{"compound": "A15 Mo3Pt", "system": "palladium substituting for molybdenum, 8.33% Pd doping", "method": "optPBE-vdW", "remark": "doubtful", "density of states within about 0.4 eV of the Fermi energy [states/eV per atom]": 0.871}
{"compound": "AlB2-type ScB2", "space_group": "P6/mmm, no. 191", "method": "MS1", "density of states within about 0.4 eV of the Fermi energy [states/eV per atom]": 0.275}
{"compound": "V6IrGe", "space_group": "Pm-3, no. 200", "system": "zinc substituting for germanium, 1 out of 4", "method": "optB88-vdW", "density of states within about 0.4 eV of the Fermi energy [states/eV per atom]": 1.042}
{"compound": "Mn3N2", "space_group": "I4/mmm, no. 139", "method": "LDA", "remark": "not the ground state", "density of states within about 0.4 eV of the Fermi energy [states/eV per atom]": 0.913, "spin polarization near E_F [%]": -3.33, "highest spin moment of any atom [Bohr magnetons]": 2.322, "observed": "ordered moment 3.4 μB (for Mn, 11 K, neutron powder diffraction)"}
{"compound": "Zr2Nb2WC5", "space_group": "Cm, no. 8", "system": "lutetium substituting for zirconium (site 2 of 2), 1 out of 6", "method": "r2SCAN+SOC", "density of states within about 0.4 eV of the Fermi energy [states/eV per atom]": 0.293}
{"compound": "VW3CN3", "space_group": "P3m1, no. 156", "system": "neutral tungsten vacancy (site 1 of 3), periodic cell with 32 atoms", "method": "SOGGA", "density of states within about 0.4 eV of the Fermi energy [states/eV per atom]": 0.403}
{"compound": "RuCoNi2Si8", "space_group": "Fmmm, no. 69", "system": "copper substituting for nickel, 1 out of 4", "method": "HSE06", "density of states within about 0.4 eV of the Fermi energy [states/eV per atom]": 0.196}
{"compound": "Mg13Co", "space_group": "C2/m", "method": "HSE06", "density of states within about 0.4 eV of the Fermi energy [states/eV per atom]": 0.319}
{"compound": "Mg5Al9", "space_group": "R-3m, no. 166", "system": "neutral magnesium-on-aluminum antisite (site 1 of 3), periodic cell with 56 atoms", "method": "r2SCAN", "density of states within about 0.4 eV of the Fermi energy [states/eV per atom]": 0.390}
{"compound": "ZrCo3Ni3Ge6", "space_group": "P31m", "system": "neutral Ni vacancy, 39-atom cell", "method": "r2SCAN+rVV10", "density of states within about 0.4 eV of the Fermi energy [states/eV per atom]": 0.567}
{"compound": "Zr7C2N5", "space_group": "P-1, no. 2", "system": "neutral hydrogen in an interstitial position, periodic cell with 28 atoms", "method": "HISS", "density of states within about 0.4 eV of the Fermi energy [states/eV per atom]": 0.236}
{"compound": "B2 TiRu", "space_group": "Pm-3m, no. 221", "system": "zinc substituting for ruthenium, 1 out of 16", "method": "r2SCAN+SOC", "density of states within about 0.4 eV of the Fermi energy [states/eV per atom]": 0.303}
{"compound": "IrCu2O5", "space_group": "C2/c, no. 15", "method": "PBEsol", "density of states within about 0.4 eV of the Fermi energy [states/eV per atom]": 0.672}
{"compound": "AsS", "space_group": "C2/m, no. 12", "system": "bromine substituting for sulfur, 1 out of 24", "method": "optPBE-vdW", "density of states within about 0.4 eV of the Fermi energy [states/eV per atom]": 0.150}
{"compound": "Mg4IrRh3", "space_group": "R-3m, no. 166", "system": "cadmium substituting for magnesium (next to 3 Ir and 5 Rh), 1 out of 16", "method": "r2SCAN+rVV10", "density of states within about 0.4 eV of the Fermi energy [states/eV per atom]": 0.709}
{"compound": "YIr3B2", "space_group": "P6/mmm, no. 191", "method": "PBEsol", "density of states within about 0.4 eV of the Fermi energy [states/eV per atom]": 0.337}
{"compound": "La6SnSb", "space_group": "P4/mmm", "system": "neutral Sb vacancy, 32-atom cell", "method": "HSE06", "density of states within about 0.4 eV of the Fermi energy [states/eV per atom]": 1.025}
{"compound": "CoP2O7", "space_group": "C2, no. 5", "system": "sulfur substituting for oxygen (site 1 of 4), 1 out of 21", "method": "PBEsol", "remark": "doubtful: the moment doesn't fit the electron count, so bands are partly filled on this k-mesh", "density of states within about 0.4 eV of the Fermi energy [states/eV per atom]": 0.444, "spin polarization near E_F [%]": -42.72, "net spin magnetic moment per cell [Bohr magnetons]": 6.876, "highest spin moment of any atom [Bohr magnetons]": 2.969}
{"compound": "VNi2Si3", "space_group": "R3m, no. 160", "system": "neutral silicon-on-nickel antisite (next to 5 Si and 3 V), periodic cell with 24 atoms", "method": "OFR2", "density of states within about 0.4 eV of the Fermi energy [states/eV per atom]": 0.546}
{"compound": "L12 Ni3Fe", "space_group": "Pm-3m", "system": "Ru substituting for Fe, 1 in 8", "method": "r2SCAN", "density of states within about 0.4 eV of the Fermi energy [states/eV per atom]": 0.652, "spin polarization near E_F [%]": -55.87, "net spin magnetic moment per cell [Bohr magnetons]": 41.64, "highest spin moment of any atom [Bohr magnetons]": 3.244}
{"compound": "FeNi6Ga", "space_group": "P4/mmm, no. 123", "method": "r2SCAN+rVV10", "density of states within about 0.4 eV of the Fermi energy [states/eV per atom]": 0.546, "spin polarization near E_F [%]": -45.53, "highest spin moment of any atom [Bohr magnetons]": 3.205}
{"compound": "Ca2Cr3O8", "space_group": "C2/m, no. 12", "method": "r2SCAN+rVV10", "density of states within about 0.4 eV of the Fermi energy [states/eV per atom]": 0.333, "spin polarization near E_F [%]": 100, "highest spin moment of any atom [Bohr magnetons]": 1.950}
{"compound": "YSc2Hf3N6", "space_group": "C2/m", "system": "neutral Sc vacancy, 36-atom cell", "method": "HSE06", "density of states within about 0.4 eV of the Fermi energy [states/eV per atom]": 0.177}
{"compound": "CoSnPb", "space_group": "P4/mbm, no. 127", "method": "r2SCAN+rVV10", "density of states within about 0.4 eV of the Fermi energy [states/eV per atom]": 0.665}